First-principles data

TbErCF₂ (P3m1, #156) | r2SCAN | ΔHf: -2.74 eV/atom
Er2CuB4O10 (P21/c) | HSE06 (remark: 4f levels left out) | computed VBM–CBM gap: 3.84 eV
GaTe (gallium monotelluride) (C2/m, #12) | HSE06 | computed VBM–CBM gap: 0.50 eV; vs experimental value: GaTe (monoclinic layered, C2/m): band gap 1.66 eV (photoluminescence)
platinum aluminum germanide (Pt₅AlGe) (P4/mmm, #123) | r2SCAN | real part of the dielectric function at 633 nm: -4.4 | ε2 at 633 nm: 34
GaAlSn (P21/m) | r2SCAN | gallium 4s occupation number per atom: 1.2 | centre of gravity of the occupied Ga 4s states with respect to the Fermi energy: -5.65 eV | gallium 4p occupation number per atom: 2.0 | centre of gravity of the occupied Ga 4p states with respect to the Fermi energy: -4.37 eV | aluminum 3p occupation number per atom: 1.9 | centre of gravity of the occupied Al 3p states with respect to the Fermi energy: -4.20 eV
BaAg2AuIn (Imm2) | r2SCAN | real part of the dielectric function at 633 nm: -12 | ε2 at 633 nm: 10
Pt₅Au₃ intermetallic (Pmmm, #47) | r2SCAN | density of states at the Fermi energy including spin-orbit interaction: 0.89 per eV per atom
scandium manganese boride (Sc₃MnB₇) (Cmcm, #63) | r2SCAN | stiffness matrix element C44: 215 GPa | stiffness matrix element C55: 210 GPa | stiffness matrix element C66: 201 GPa
Ag₄Au₈In intermetallic (Pmm2, #25) | r2SCAN | resistivity–mean free path product along the worst axis: 16.9 ×10⁻¹⁶ Ω m²
Rb₅SbO₄Br₂ (Amm2, #38) | r²SCAN+rVV10 | effective mass of holes in the c direction: 2.1 m₀ | m*h,b: 6.0 m₀
La₅Rh₂Pd₂ intermetallic (Cmce, #64) | r2SCAN | ε2 at 3 eV excluding the intraband (Drude) term: 13 | ε2 at 5 eV excluding the intraband (Drude) term: 7.2
Ca₂Ir₃Sn intermetallic (R3̄m, #166) | r2SCAN | ħω_p: 3.42 eV | root mean square (RMS) electron velocity on the Fermi surface: 3.56 ×10⁵ m/s | interconnect figure of merit ρλ: 16.2 ×10⁻¹⁶ Ω m² | lowest free-carrier plasma energy: 3.20 eV | maximum plasma energy ħω_p: 3.83 eV | figure of merit ρλ along the optimal transport axis: 15.0 ×10⁻¹⁶ Ω m²
potassium sodium neptunium oxide (KNa₂NpO₅) (Immm, #71) | r²SCAN shifted to the HSE06 gap | direct absorption edge (α = 1 μm⁻¹): 4.22 eV | computed blueshift of the absorption onset from the bandgap: 1.05 eV | direct absorption edge (α = 10 μm⁻¹): 4.27 eV | α_direct at λ = 589 nm: 0.00 per μm | ideal solar cell efficiency for a 0.5 μm thick absorber with direct absorption only: 0.2 %
Rb₃TbSb₂Te₆ (C2/m, #12) | r²SCAN+rVV10 | mh* along a: 0.43 m₀ | m*h,b: 0.45 m₀ | hole effective mass perpendicular to the ab plane: 42 m₀
holmium cobalt silicide (HoCoSi) (Pnma, #62) | r2SCAN | nearest-neighbour Co–Si distance: 2.38 Å | nearest-neighbour Ho–Co distance: 2.81 Å
cesium sodium vanadium chloride (Cs₃NaV₂Cl₉) (C2/m, #12) | r²SCAN+U+rVV10 | largest local spin moment inside an integration sphere: 2.12 μ_B